1. MnP-type iron(III) phosphide, (010) biaxial strain, ε = +3%: DFT (r2SCAN) maximum local spin moment 1.416 μ_B, strain energy per atom 24.34 meV/atom, average in-plane stress (tensile positive) 10.88 GPa; vs experiment: unstrained FeP (MnP-type orthorhombic, helimagnetic, Pnma): ordered moment 0.37 μB (for Fe, neutron diffraction)
2. hexagonal LiNa5Te6 [P-62m, #189]: PET-OMat-S (machine-learned potential) (remark: without LO-TO splitting) highest optical phonon frequency at Γ 189 cm^-1